Simulation summary

| crystal | case | method | atomic volume [Å³/atom] | lab value |
|---|---|---|---|---|
| α-B | (11-20) in-plane biaxial strain of +1.6% | PET-OMAD-S (machine-learned potential) | 7.4 | unstrained B (R-3m): volume 7.32 Å³/atom (diffraction) |